Simulation summary

fcc Pt | GGA-PBE | atomic volume 15.6 Å³ per atom; vs lab value: volume 15.09 Å³/atom (diffraction)
Zr2TiSiO8 (space group I-4m2, tetragonal), (001) biaxial strain, ε = -1% | GGA-PBE | E_strain 2.721 meV/atom | direction-averaged in-plane stress σ_ip (positive for tension) -3.416 GPa
Ag3In3N2Bi2 (space group P4mm, tetragonal) | GGA-PBE | atomic volume 22.3 Å³ per atom
PbGeO2Te (space group I4mm), on the lattice of PbSnO2Te | GGA-PBE | theoretical energy band gap 0.00 eV